{"compound": "CoCu5", "space_group": "Pm", "method": "HSE12", "remark": "doubtful: this method may have relaxed the cell to another structure than the given one", "atomic volume [Å^3/atom]": 12}
{"compound": "SrAl2S4", "space_group": "I422", "method": "HSE06", "atomic volume [Å^3/atom]": 24}
{"compound": "TlKS", "space_group": "Pnma", "method": "PBEsol", "atomic volume [Å^3/atom]": 29}
{"compound": "Pt4Zn3Ga", "space_group": "Fmmm", "method": "r²SCAN", "atomic volume [Å^3/atom]": 14}
{"compound": "Sc5RhGa4", "space_group": "P4/mmm", "method": "PBEsol", "atomic volume [Å^3/atom]": 18}
{"compound": "Ag4SiGeTe6", "space_group": "Cm", "method": "r²SCAN", "atomic volume [Å^3/atom]": 31}
{"compound": "ordered Ga0.6Al0.4As", "space_group": "C2/m", "method": "r²SCAN", "atomic volume [Å^3/atom]": 19}
{"compound": "Sr2Na4SeS3", "space_group": "Cm", "method": "PBEsol", "atomic volume [Å^3/atom]": 25}
{"compound": "In4Sn3O12", "space_group": "P1", "method": "PBEsol", "atomic volume [Å^3/atom]": 12}
{"compound": "Mg3YCu3", "space_group": "P63/m", "method": "PET-MAD-S 1.6 (machine-learned potential)", "atomic volume [Å^3/atom]": 19}
{"compound": "Fe6Ga", "space_group": "R-3m", "method": "PBEsol", "atomic volume [Å^3/atom]": 11}
{"compound": "Au2AgZn", "space_group": "P4/mmm", "method": "r²SCAN", "atomic volume [Å^3/atom]": 17}
{"compound": "ZnCdSn6Te8", "space_group": "I4/mmm", "method": "PBEsol", "atomic volume [Å^3/atom]": 30}
{"compound": "AlGa3PAs2Sb", "space_group": "P1", "method": "HSE06", "atomic volume [Å^3/atom]": 24}
{"compound": "Ag2Ga2S3O", "space_group": "C2", "method": "PBEsol", "atomic volume [Å^3/atom]": 19}
{"compound": "LaRh2P2", "space_group": "I4/mmm", "method": "r²SCAN", "atomic volume [Å^3/atom]": 17}
{"compound": "ZnSe", "space_group": "P42/mnm", "method": "PET-OMat-S+D3(BJ) (machine-learned potential)", "atomic volume [Å^3/atom]": 24, "expt.": "ZnSe (F-43m): volume 22.76 Å³/atom (diffraction)"}
{"compound": "Pb3ZnSTe3", "space_group": "Amm2", "method": "PET-OMAD-S (machine-learned potential)", "atomic volume [Å^3/atom]": 31}
{"compound": "Ag2AuVSe4", "space_group": "P-42m", "method": "SevenNet-l3i5 (machine-learned potential)", "atomic volume [Å^3/atom]": 31}
{"compound": "Nb6Mo5Co", "space_group": "Immm", "method": "PBEsol", "atomic volume [Å^3/atom]": 16}
{"compound": "Cs2Rb2AgAu3S2Se2", "space_group": "P1", "method": "PBEsol", "remark": "doubtful: it relaxed to a cell whose proportions differ from the given one's by over 8%", "atomic volume [Å^3/atom]": 36}
{"compound": "K4HgP2", "space_group": "R-3m", "method": "r²SCAN", "atomic volume [Å^3/atom]": 36, "expt.": "volume 35.78 Å³/atom (diffraction)"}
{"compound": "Sr3V2O8", "space_group": "C2", "method": "PBEsol", "atomic volume [Å^3/atom]": 14, "expt.": "Sr3V2O8 (R-3m): volume 14.10 Å³/atom (diffraction)"}
{"compound": "Ga13CN", "space_group": "R3m", "method": "r²SCAN+SOC", "atomic volume [Å^3/atom]": 19}